When Cd2HgZnS4 [R3m] is calculated with DFT (r2SCAN), the harmonic mean of the directional hole effective masses is 0.337 mₑ.
When Ca4PI5 [C2/m] is calculated with DFT (PBEsol), the harmonic mean of the directional hole effective masses is 0.755 mₑ, the Voigt–Reuss–Hill shear modulus is 13.38 GPa, the Hill-averaged Young's modulus is 32.99 GPa, the Voigt-Reuss-Hill Poisson ratio ν$_{VRH}$ is 0.233 and the longitudinal sound speed in the polycrystalline material is 3.105 km/s.
When AgAu$_{2}$NaSe$_{2}$ [C2/m] is calculated with r2SCAN+D3(BJ)-ATM, the harmonic mean of the directional hole effective masses is 0.567 mₑ.
We ran DFT (PBEsol) on Cd$_{2}$P$_{4}$SiSn [I$\bar{4}$2m] (remark: doubtful: the gap is so narrow that the bands may be inverted) and found that its harmonic mean of the directional hole effective masses is 0.115 mₑ.
When B$_{4}$GaN$_{3}$P$_{2}$ [Imm2] is calculated with DFT (r2SCAN), the harmonic mean of the directional hole effective masses is 0.410 mₑ.
When BeCd$_{2}$MgTe$_{4}$ [Pm] is calculated with DFT (r2SCAN), the harmonic mean of the directional hole effective masses is 0.365 mₑ.
When AlCuO$_{2}$ [Pna2$_{1}$] is calculated with DFT (PBEsol) (remark: doubtful), the harmonic mean of the directional hole effective masses is 6.136 mₑ. Measurements on AlCuO2 (delafossite 3R, R-3m) find a hole mass of 0.9 m_e (single crystal, in the basal plane, 300 K, ARPES).
When GaNbO$_{4}$ [Cmcm] is calculated with PBEsol+U, the harmonic mean of the directional hole effective masses is 1.358 mₑ.
We ran DFT (r2SCAN) on CsP$_{2}$RbZn$_{2}$ [P$\bar{3}$m1] and found that its harmonic mean of the directional hole effective masses is 0.219 mₑ.
When Cd$_{4}$MgSe$_{5}$ [I$\bar{4}$m2] is calculated with MS2, the harmonic mean of the directional hole effective masses is 0.315 mₑ.
When CuZn2AlS4 [I-42m] is calculated with optB88-vdW, the harmonic mean of the directional hole effective masses is 0.664 mₑ.
We ran DFT (LDA) on O$_{4}$SnTe [P2$_{1}$3] (remark: doubtful) and found that its harmonic mean of the directional hole effective masses is 3.027 mₑ.